At the PET-OMat-S (machine-learned potential) level, the neutral nickel vacancy (VNi) in NiBa₄ in Fdd2, #43 (30-site supercell, μ_Ni at the Ni-rich limit) shows a formation energy of -0.02 eV. According to rMS-RPBEl, PtFe₂ in Fd3̄m, #227 has a density of states N(E) averaged over approximately EF ± 0.4 eV of 0.590 states/eV per atom, a near-EF spin polarization of -25.72 % and a maximum spin magnetic moment on a single atom of 2.759 Bohr magnetons. At the HSE06 level, GaAlCuLiSe₄ in I4̄, #82 shows a mean atomic volume of 22.4 A^3/atom. At the MACE-MPA-0 (machine-learned potential) level, a neutral native strontium interstitial (Srᵢ) in IrHfSr₂O₆ in C2/m, #12 (relative to the pure elements, supercell of 30 atoms) shows a formation energy of 2.78 eV. According to HSE06, a magnesium substitutional on copper (MgCu) in θ-CuAl₂ (12.5% Mg doping) (remark: doubtful: the k-mesh, or the interpolation on it, may be too coarse) has a density of states N(E) averaged over approximately EF ± 0.4 eV of 0.285 states/eV per atom. According to PBEsol, the (100) surface of AlBP2 in Pmn21 (5.2 Å film) has an E_vac − E_VBM of 5.56 eV. According to LDA, Mn3Pt2Ni5 in Pmmm has a density of states N(E) averaged over approximately EF ± 0.2 eV of 1.235 states/eV per atom, a near-EF spin polarization of 5.98 % and a maximum spin magnetic moment on a single atom of 3.498 Bohr magnetons. According to r2SCAN, SnAg₂RaSe₄ in I222, #23 has a lattice parameter a of 7.116 Å, a unit-cell edge length b of 7.712 Å and a c lattice constant of 8.659 Å. At the GFN1-xTB (tight binding) level, a tellurium substitutional on selenium (TeSe) in 2H-niobium diselenide (1 out of 16) shows a density of states N(E) averaged over approximately EF ± 0.4 eV of 1.125 states/eV per atom. At the HSE06 level, Ni₂Pd₄Ge₂Si (010) in Amm2, #38 (t_film = 16.3 Å) shows a vacuum work function of 4.60 eV. At the HSE06 level, Al₃CoRhIr (110) in P4mm, #99 (t_film = 8.3 Å) shows a calculated band-gap energy of 0.00 eV. According to r2SCAN+rVV10, Cr substituting for Al in β-Al2TiO5 in Cmcm (8.33% Cr) has a total magnetic moment per cell of 3 Bohr magnetons and a maximum spin magnetic moment on a single atom of 2.461 Bohr magnetons. According to r2SCAN, a lead substitutional on indium (PbIn) (next to 4 As) in In₄As₃Sb in Pmm2, #25 (1 out of 16) has a lattice parameter a of 4.421 Å, a unit-cell edge length b of 8.853 Å, a c lattice constant of 6.245 Å, a mean dopant-site bond length (CN = 4) of 2.811 Å and a ΔV_atom/V_atom of 1.337 %. At the r2SCAN+D3(BJ) level, ZrHf₂S₃Se₃ in Cm, #8 shows a hole eff. mass (directional harmonic avg.) of 0.300 m₀ and a ΔH_mix relative to HfSSe (Cm) and ZrSSe (Cm) of -0.177 meV atom⁻¹. At the HSE06 level, Al₅As₃Sb₂ (010) in Cm, #8 (t_film = 4.2 Å) shows an EA of 3.51 eV. At the r2SCAN+D4 level, strontium zinc oxide in Pnma, #62 shows a mean atomic volume of 13.6 A^3/atom. Experimentally, SrZnO2 (Pnma) has a volume of 13.90 Å³/atom (diffraction). At the SOGGA level, MoW₃S₄Te₄ in Cm, #8 shows a hole eff. mass (directional harmonic avg.) of 1.101 m₀. According to r2SCAN, HfZrNb2N4 in P-6m2 has a density of states N(E) averaged over approximately EF ± 0.4 eV of 0.364 states/eV per atom. At the PBEsol level, the (110) surface of Ca2AuGa in P4/mmm (10.1 Å film) shows a density of states N(E) averaged over approximately EF ± 0.2 eV of 0.610 states/eV per atom. At the r2SCAN level, a (111)-oriented film of Mn₈N (~8 Å thick) (remark: doubtful: the cell isn't fully relaxed) shows a net magnetic moment μ of 2.97 Bohr magnetons per atom. According to r2SCAN, neutral scandium on the yttrium site (ScY) (site 3 of 4) in ScYN₂ in Pmm2, #25 (relative to the pure elements, supercell of 32 atoms) has a formation energy of -0.35 eV. At the r2SCAN level, Zn₂MgO₃ in C222₁, #20 shows a calculated maximum bandgap in the neighbourhood of the Fermi energy of 2.046 eV and a calculated gap between the highest occupied and lowest unoccupied levels of 2.046 eV. As measured, Zn2MgO3 (alloy, P63mc) has a band gap of 3.99 eV (film, optical transmission). At the PBEsol level, WTaSe₄ in P6̄m2, #187 shows a density of states N(E) averaged over approximately EF ± 0.4 eV of 0.379 states/eV per atom. At the PBEsol level, Zn₅Pd₆Fe in C2/m, #12 shows a longitudinal sound velocity vl (polycrystalline) of 4.958 km s⁻¹, an isotropic aggregate VS of 2.456 km s⁻¹ and a Debye characteristic temperature from elastic data of 343.2 K.